PBEsol predicts that K4Ag3AuZr2S8 in C2 (+1.6% uniaxial strain along [001]) (remark: doubtful) has a harmonic mean of the directional hole effective masses of 0.758 m0.
HSE06+D3 gives C$_{4}$H$_{6}$N$_{2}$S$_{2}$Sn in Pmmn a cell volume per atom of 14 Å³/atom. When it is measured, the volume is 13.92 Å³/atom (174 K, diffraction).
PET-MAD-S 1.6 (machine-learned potential) predicts that YIr2In in P63/mmc (+4.5% uniaxial strain along [1-100]) has a cell volume per atom of 20 Å³/atom.
PBEsol gives Fe$_{2}$Mo in P6$_{3}$/mmc (+1.5% biaxial (11$\bar{2}$0) strain at constant perpendicular cell length) (remark: doubtful) a nearest-neighbor distance averaged over all atoms of 2.425 Å, a shortest Fe–neighbor distance in the first coordination shell of 2.251 Å and a distance from Fe to its farthest first-shell neighbor of 2.385 Å.
PBEsol predicts that InGa3Al2N6 in C222 has a lowest Γ-point phonon frequency excluding acoustic modes (imaginary reported as negative) of 144.6 1/cm, a mean electronic dielectric constant ε$_{∞}$ of 5.805 and an isotropically averaged refractive index n(λ → ∞) of 2.409.
PBEsol predicts that NiPd$_{3}$ in P4/nmm has a mass per unit volume of 11.58 g/cc, a nearest-neighbor distance averaged over all atoms of 2.596 Å, an a of 2.704 Å, a c lattice constant of 14.83 Å and an average distance from the Pd site to its first coordination shell of 2.731 Å.
MS1 gives Sc2YSe in R3m a cell volume per atom of 26 Å³/atom.
PBEsol predicts that NiWO4 in P2/c (+4.5% uniaxial strain along [010]) has a net magnetization of 0.3 μB per atom.
HSE06 gives KAg3ZrSe2S2 in Cmm2 (+3% biaxial strain in the (001) plane) an effective mass of electrons of 0.34 m0.
HSE06 gives Cs3RbK2Bi2 in P3m1 a cell volume per atom of 53 Å³/atom.
PBEsol predicts that Ta$_{3}$Ir$_{4}$Ti in P4/mmm has a D(E) averaged from about 0.2 eV below to about 0.2 eV above E$_{F}$ of 0.729 states/eV per atom.
N12 predicts that LiSr2CuO4 in P4/mmm has a cell volume per atom of 13 Å³/atom.
vdW-DF3-opt2 predicts that Rb3KZn2Pb2 in Pm, monoclinic (-2.25% biaxial strain in the (001) plane, other dimensions held) has a computed minimum vertical band gap of 0.381 eV.
HSE06 predicts that KTlGe$_{2}$H$_{6}$ in Pm has a computed minimum vertical band gap of 2.798 eV, a Voigt–Reuss–Hill shear modulus of 3.95 GPa, a VRH Young's modulus of 10.37 GPa, a Voigt-Reuss-Hill Poisson ratio ν$_{VRH}$ of 0.312, an aggregate compressional wave velocity V$_{P}$ of 1.985 km s⁻¹ and a S-wave velocity of the polycrystalline material of 1.037 km s⁻¹.
r2SCAN+D3(BJ) gives AuNCO in R$\bar{3}$ (in the AgNCO lattice) a harmonic mean of the directional hole effective masses of 2.337 m0.
r2SCAN predicts that CrAl$_{4}$ in I4/m (remark: doubtful: it relaxed to a cell whose proportions differ from the given one's by over 8%) has a D(E) averaged from about 0.2 eV below to about 0.2 eV above E$_{F}$ of 0.450 states/eV per atom, a DOS spin polarization near E$_{F}$ of -23.34 % and a largest local spin magnetic moment μ$_{spin}$ of 2.653 Bohr magnetons.
rVV10 gives C$_{3}$H$_{6}$MoN$_{2}$O$_{6}$ in P2$_{1}$/m (remark: doubtful) a harmonic mean of the directional hole effective masses of 6.359 m0.
r2SCAN predicts that VMo3 in Fm-3m (at 5 GPa) has a D(E) averaged from about 0.2 eV below to about 0.2 eV above E$_{F}$ of 0.501 states/eV per atom and a mean carrier speed at the Fermi energy of 6.829 10⁵ m/s.
MACE-MPA-0 (machine-learned potential) gives ZrPd$_{2}$In in P4/mmm a formation energy of -0.6 eV/atom.
r2SCAN predicts that Fe$_{2}$Pd$_{6}$Au in Fmmm (ferromagnetically ordered) has a D(E) averaged from about 0.4 eV below to about 0.4 eV above E$_{F}$ of 0.626 states/eV per atom, a DOS spin polarization near E$_{F}$ of -49.05 % and a largest local spin magnetic moment μ$_{spin}$ of 3.341 Bohr magnetons.
HISS predicts that PtCo$_{4}$Ni$_{3}$ in Pmm2 ((010) biaxial strain, ε = -1%) has a computed energy gap of 0.0 eV.
HSE06 gives R-Nb2O5 in C2/m (+1.2% uniaxial strain along [001]) an effective mass of electrons of 0.69 m0. Measurements on Nb2O5 (α) find an electron mass of 4 m_e (oxygen-deficient, n-type, Seebeck effect).
r2SCAN+rVV10 gives NiOF$_{3}$ in C2/m (-1.6% uniaxial deformation along [010]) a largest local spin magnetic moment μ$_{spin}$ of 2.045 Bohr magnetons and a σ (uniaxial, tension positive) of -1.817 GPa.
PET-MAD-S 1.6 (machine-learned potential) predicts that Ti$_{8}$SnGeN$_{4}$O$_{2}$ in Imm2 ((001) biaxial strain, ε = -1.2%) has a cell volume per atom of 11 Å³/atom.